Simulation summary

Calculations on TiPt2Se6 [C2/m] with LDA (remark: doubtful: it includes the strain energy of another functional's geometry) yield an E_form of -0.55 eV atom⁻¹. With HSE06+D3(BJ), we obtain for Sb4Se2S3 [C2/c] a calculated band-gap energy of 1.04 eV. Calculations on RuAg2Cu3 [P3m1] with vdW-DF-C09 yield a magnetic moment of 0.06 Bohr magnetons per atom. With SCAN+rVV10, we obtain for IrTeF [P3m1] an atomic volume of 18.4 Å³/atom. With WC, we obtain for Li2Ba2AsBi [P-6m2] (cell parameters taken from Li2Ba2SbBi) a calculated band-gap energy of 0.58 eV. Calculations on Ca3AsClBr2 [P4/mmm] with SCAN yield a hole eff. mass (directional harmonic avg.) of 0.419 m0. With SevenNet-l3i5 (machine-learned potential), we obtain for Mo2Co5Ni [Amm2] (remark: without LO-TO splitting) a highest-frequency Γ mode without LO–TO splitting of 277 cm-1. With GGA-PBEsol, we obtain for PuGa [R-3m] (remark: not the ground state) a calculated density of 14.05 g cm⁻³, an average nearest-neighbour interatomic distance of 2.857 Å, a lattice constant a of 2.857 Å, a cell parameter along the c axis of 15.74 Å and a shortest Ga–X distance (X any atom) of 2.857 Å. Calculations on O3-NaScO2 (shear strain of +2.25% between the [0001] and [1-100] directions) with GGA-PBEsol yield a strong optical absorption onset E_onset at 10 μm⁻¹ of 4.695 eV, a reflectance (589 nm) of 12.37 %, a refractive index at 589 nm of 2.085, an imaginary part of the refractive index at 589 nm of 0.000, a refractive index at 193 nm of 2.343 and an imaginary part of the refractive index at 193 nm of 0.880. With GLLB-SC, we obtain for PbMg2Se2Te [Immm] (ε_[001] = +2.25%, uniaxial) a hole eff. mass (directional harmonic avg.) of 0.160 m0. With GGA-PBEsol, we obtain for Pb2GeF8 [C2/m] (remark: doubtful) a hole eff. mass (directional harmonic avg.) of 1.660 m0. Calculations on C6Al2Cl10N2S4 [P-1] with r²SCAN+D3(BJ) yield an atomic volume of 21.8 Å³/atom. Experiment gives C6Al2Cl10N2S4 (P-1) a volume of 22.63 Å³/atom (293 K, diffraction). Calculations on URhAl [P-62m] (uniaxial ε_[0001] = +2.25%, ε_⊥ = 0) with HSE yield a mean density of states in a window of roughly ±0.2 eV centred on E_F of 0.486 states/eV per atom, a spin polarisation of the electronic states near the Fermi level of 9.11 % and a largest on-site spin moment of 2.004 μB. Experiment gives unstrained URhAl (ZrNiAl type, P-62m) an ordered moment of 0.94 μB (for U, polarized neutron diffraction). Calculations on FePt2Ni [P4/mmm] with LDA (VWN) yield a magnetic moment of 1.15 Bohr magnetons per atom. With r²SCAN+D3(BJ), we obtain for CHCl3 [P63] (at 8 GPa) an atomic volume of 14.9 Å³/atom. With GGA-PBEsol, we obtain for Sc3HfAg4 [I4/mmm] (ordered, space group I4/mmm, 50% unlike pairs) a polycrystalline longitudinal sound velocity of 4.221 km s⁻¹, a transverse elastic wave velocity in the polycrystal of 1.999 km s⁻¹ and a Debye temperature Θ_D from the average sound velocity of 249.8 K.